Calculated properties

[r2SCAN meta-GGA] monoclinic calcium manganese nitride (Ca8Mn3N8) (C2/m, No. 12): magnetic moment = 0.05 μB per atom
[r2SCAN meta-GGA] monoclinic Na3Zn2SbO6 (C2/m, No. 12): distance to the next valence band = 0.00 eV
[r2SCAN meta-GGA] tetragonal Ir-In-Sn compound Ir4InSn6 (I-42m, No. 121): electrons per atom (filled shells, Sn 5s) = 1.4, band centre from the Fermi level (filled shells, Sn 5s) = -8.21 eV, electrons per atom (filled shells, Sn 5p) = 2.5, band centre from the Fermi level (filled shells, Sn 5p) = -4.17 eV
[GW (G₀W₀@r2SCAN)] MgSnN2 (Pna21): computed least direct gap = 2.55 eV, quasiparticle weight at valence top = 0.75, quasiparticle weight at conduction bottom = 0.80, computed band gap with spin-orbit coupling = 2.56 eV, computed least direct gap with spin-orbit coupling = 2.56 eV; vs lab value: MgSnN2 (alloy, Fm-3m): band gap 2.3 eV
[r2SCAN meta-GGA] Ag2Au3Sb (Cmmm): states at the Fermi level per eV per atom of its element (Ag 4d) = 0.047, states at the Fermi level per eV per atom of its element (Au 5d) = 0.079, states at the Fermi level per eV per atom of its element (Sb 5s) = 0.045, states at the Fermi level per eV per atom of its element (Sb 5p) = 0.54
[r2SCAN meta-GGA] ScMg2 (P6/mmm): magnetisation = 0.094 T, spin polarisation at Fermi level = -3 %
[HSE06 hybrid DFT] orthorhombic GaTeBr (Cmc2_1, No. 36): computed least direct gap = 3.01 eV, computed band gap with spin-orbit coupling = 2.67 eV, computed least direct gap with spin-orbit coupling = 2.73 eV
[r2SCAN meta-GGA] tetragonal Zr-Pd-Zn compound ZrPd6Zn (P4/mmm, No. 123): mean interband ε2 from 800 to 2500 nm = 26
[r2SCAN+rVV10] Y3ScTe4 (Cmmm): band centre from the Fermi level (filled shells, Te 5p) = -4.70 eV
[r2SCAN+rVV10] rhombohedral thallium plutonium titanium sulfide (Tl3Pu3TiS8) (R-3m, No. 166): electron effective mass = 0.56 electron masses
[r2SCAN+rVV10] monoclinic C12H12O6P2Pb (C2/c, No. 15): shear modulus = 9.1 GPa, Young's modulus = 23.6 GPa, Poisson ratio = 0.30, density = 2.51 g/cm³, hydrostatic bulk modulus = 18.5 GPa, universal anisotropy index = 1.6
[r2SCAN+U] trigonal lithium lead molybdenum fluoride (LiPbMoF6) (P-31c, No. 163): effective density of valence states at 300 K = 1.1e+20 per cm³, distance to the next valence band of its spin = 0.12 eV, distance to the valence top of the other spin = 1.78 eV